Computed values

| formula | space group | case | measured | method | remark | volume [Å^3/atom] |
|---|---|---|---|---|---|---|
| monoclinic Ag4 Ba1 Y1 | C2/m, monoclinic | - | - | GGA-PBEsol | - | 24.5 |
| orthorhombic Li1 O2 | Immm, orthorhombic | - | Li1 O2 (Fm-3m): volume = 8.59 Å³/atom (diffraction) | CHGNet 0.3.0 (machine-learned potential) | doubtful: it relaxed to a cell whose proportions differ from the given one's by over 8% | 10.0 |
| BaHOAt | C2/m | - | - | HSE03 | - | 29.5 |
| trigonal Ir2 Ru1 Si2 | P-3m1, trigonal | - | - | LDA | - | 13.7 |
| orthorhombic Ti1 W2 | Cmmm, orthorhombic | - | - | EAM (force field) | - | 16.4 |
| tetragonal Cl4 Fr2 Sn1 | I4/mmm, tetragonal | - | - | MS0 | - | 39.2 |
| orthorhombic C1 Si1 Ta1 Ti1 | Pmm2, orthorhombic | - | - | GGA-PBEsol | - | 13.7 |
| trigonal Al3 Cu2 | P-3m1, trigonal | - | - | OFR2 | - | 14.4 |
| tetragonal Pt1 S1 | P42/mmc, tetragonal | - | volume = 18.36 Å³/atom (diffraction) | PET-OMat-S (machine-learned potential) | - | 19.0 |
| K2PtS2 | Immm | +1% biaxial strain in the (010) plane | unstrained K2PtS2 (Immm): volume = 23.82 Å³/atom (diffraction) | PET-OMat-S (machine-learned potential) | - | 25.3 |
| Hf2WGa3 | R-3m | - | - | HSE | - | 17.2 |
| orthorhombic Al1 Cu1 Hg2 S2 Se2 | Fmm2, orthorhombic | - | - | GGA-PBEsol | - | 23.0 |
| tetragonal La2 Mn2 O3 S2 | I4/mmm, tetragonal | - | - | HSE | - | 17.0 |
| tetragonal perovskite PbTiO3 | - | - | volume = 12.66 Å³/atom (90 K, diffraction) | LDA | doubtful: it relaxed to a cell whose proportions differ from the given one's by over 8% | 12.1 |
| monoclinic Hf1 S3 Te3 Zr2 | Cm, monoclinic | - | - | HSE06+D3(BJ) | - | 25.0 |
| tetragonal In2 Li1 Sb1 Te2 | I-4m2, tetragonal | -0.75% equibiaxial strain in (110) | - | GGA-PBEsol | - | 32.8 |
| Cu2Sb-type MnAlGe | P4/nmm, tetragonal | at p = 15 GPa | MnAlGe (P4/nmm) at ambient pressure: volume = 15.15 Å³/atom (diffraction) | GGA-PBEsol | - | 13.1 |
| orthorhombic CuTe | - | - | volume = 21.37 Å³/atom (diffraction) | HSE06+D3(BJ) | - | 20.4 |
| tetragonal Be1 Ca3 O4 | I-42m, tetragonal | - | - | r2SCAN+D3(BJ) | - | 12.7 |
| tetragonal Bi1 Hf2 Sb1 Ti2 | I4mm, tetragonal | - | - | GGA-PBEsol | - | 20.2 |
| hexagonal Ag1 Rb1 S1 | P63/mmc, hexagonal | - | - | GGA-PBEsol | - | 26.1 |
| orthorhombic O8 Sn3 Ti1 | Immm, orthorhombic | - | - | MACE-MPA-0+D3(BJ) (machine-learned potential) | - | 11.9 |
| rhombohedral Ga1 P1 Zr2 | R-3m, rhombohedral | - | - | GGA-PBEsol | - | 18.8 |
| tetragonal Be1 Cd4 S5 | I-4m2, tetragonal | - | - | SevenNet-l3i5 (machine-learned potential) | - | 23.5 |